Calculated properties

Al2O3 in R-3, Ce substituting for Al (Ce_Al) (site 2 of 3), 1/16 substitution
functional: PBE
remark: doubtful
calculated widest gap near the Fermi level: 4.573 eV
calculated gap between filled and empty levels: 0.326 eV
measured: undoped Al2O3 (R-3c): band gap = 8.8 eV

Ge2SeTe in P2_1/m
functional: rev-vdW-DF2
lattice constant a: 4.258 Å
lattice constant b: 4.089 Å
lattice constant c: 11.81 Å
density: 5.716 g/cm³
mean distance to the nearest neighbour: 2.690 Å
β of the conventional cell: 96.13 °

Hf2NbTi2C5 in Imm2
functional: r2SCAN
formation energy: -1.02 eV per atom

Sn4Se5S3 in Cm
functional: LDA
remark: doubtful: the gap is so narrow that the bands may be inverted
hole mass (harmonic mean over directions): 0.719 m_e

RuWO5 in Pmma, Nb substituting for W, 1 in 4
functional: r2SCAN
lattice constant a: 6.934 Å
lattice constant b: 3.738 Å
lattice constant c: 6.221 Å
mean distance from the doped site to its 5 nearest neighbours: 1.938 Å
change in volume per atom: 0.768 %

WMo4 in Fmmm, (010) facet, t_film = 6.7 Å
functional: PBEsol
density of states within about 0.2 eV of the Fermi level: 0.957 states/eV per atom

ε-Ag3Sn, (100) facet, t_film = 9.5 Å
functional: LDA
remark: doubtful: it includes the strain energy of another functional's geometry
surface energy: 0.90 J/m²

Y3Sc2InN6 in P2/m, neutral vacant Sc site (Va_Sc), 24 atoms per supercell
functional: PBEsol
mean outward shift of the defect site's first shell of neighbours: 0.198 Å
largest shift of a host atom: 0.246 Å

In3AlGa2P3As3 in Cm
functional: GFN1-xTB (tight binding)
bulk modulus: 63 GPa

GaAl6N7 in R3m
functional: PBEsol
formation energy: -1.37 eV per atom

Sr3CdGe4Si in Cm
functional: r2SCAN
density of states within about 0.4 eV of the Fermi level: 0.194 states/eV per atom

W3MoS2Se6 in P3m1, neutral vacant Se site (Va_Se) (site 6 of 6), 36-atom cell, μi = μi(pure element)
functional: PET-OMat-S (machine-learned potential)
remark: doubtful: it includes the strain energy of another functional's geometry
formation energy: 2.67 eV

brookite TiO2 in Pbca, (010) facet, t_film = 9.2 Å
functional: PBEsol
mean distance to the nearest neighbour: 1.850 Å
distance between the film's outermost nuclei: 8.821 Å
shortest distance between two atoms: 1.787 Å

InGa2AlO6 in Cm, neutral antisite In on the Ga sublattice (In_Ga) (4-fold site), 30 atoms per supercell
functional: r2SCAN
calculated widest gap near the Fermi level: 2.616 eV
calculated gap between filled and empty levels: 2.616 eV

rock-salt TiN in Fm-3m, H substituting for N, 1 in 16
functional: PBEsol
substitution energy: 2.38 eV

KRbNiO2 in Cmcm
functional: r2SCAN
largest spin moment on one atom: 1.280 μB

SrLaCuO4 in I4mm, (100) facet, t_film = 9.5 Å
functional: LDA
surface energy: 1.33 J/m²

rock-salt SnTe in Fm-3m, (001) facet, t_film = 9.4 Å
functional: HSEsol
electron affinity: 3.81 eV
measured: SnTe (Fm-3m): electron affinity = 4.2 eV (8e+20 carriers per cm³, from Al-Al2O3-SnTe junction, tunnelling)

InGaSe2 in P-3m1
functional: r²SCAN+D3(BJ)
mean electron effective mass: 0.12 electron masses

PtGeSb2Te5 in P3m1, Ga substituting for Ge, 1 in 4
functional: rev-vdW-DF2
density of states within about 0.4 eV of the Fermi level: 0.507 states/eV per atom

Ag3Br2I in I4/mmm
functional: PBEsol
calculated smallest direct gap: 2.421 eV

ScAg2 in I4/mmm, (100) facet, t_film = 8.9 Å
functional: PBEsol
remark: doubtful: it includes the strain energy of another functional's geometry
surface energy: 1.62 J/m²

K4Na2Al2As3P in P1
functional: PBE
calculated widest gap near the Fermi level: 1.130 eV
calculated gap between filled and empty levels: 1.130 eV

BiSbSeTe2 in Pm, sheet, N = 2 layers
functional: r²SCAN+D3(BJ)
mean electron effective mass: 0.14 electron masses

hcp Ag, (0001) facet, t_film = 9.6 Å
functional: PBEsol
density of states within about 0.2 eV of the Fermi level: 0.310 states/eV per atom

SnGeO4 in P2_1/c
functional: MACE-MPA-0 (machine-learned potential)
formation energy: -1.65 eV per atom

tetragonal AgInSe2, neutral vacant Ag site (Va_Ag), 32-atom cell, μi = μi(pure element)
functional: PBE
formation energy: 0.90 eV

C15 TaCo2 in Fd-3m, Nb substituting for Ta, 1 in 8
functional: PBE
substitution energy: 0.17 eV

TaAl in R-3m, (10-10) facet, t_film = 5.1 Å
functional: PBE
mean distance to the nearest neighbour: 2.723 Å
distance between the film's outermost nuclei: 4.241 Å
shortest distance between two atoms: 2.673 Å

SbPbAsO6 in P312
functional: PBE
elastic constant C13: 53.21 GPa
elastic constant C33: 111.9 GPa
elastic constant C44: 36.41 GPa
Poisson's ratio (Hill average): 0.300
longitudinal speed of sound in a polycrystal: 5.018 km/s
transverse speed of sound in a polycrystal: 2.684 km/s

Cu3Se2 in Cmm2, Br substituting for Se (8-fold site), 1 in 12
functional: r2SCAN
remark: doubtful: it includes the strain energy of another functional's geometry
substitution energy: -0.14 eV

NaIO2F2 in Cmcm, Cd substituting for Na, 1 in 4
functional: r2SCAN
remark: doubtful
net spin moment of the cell: 1.001 μB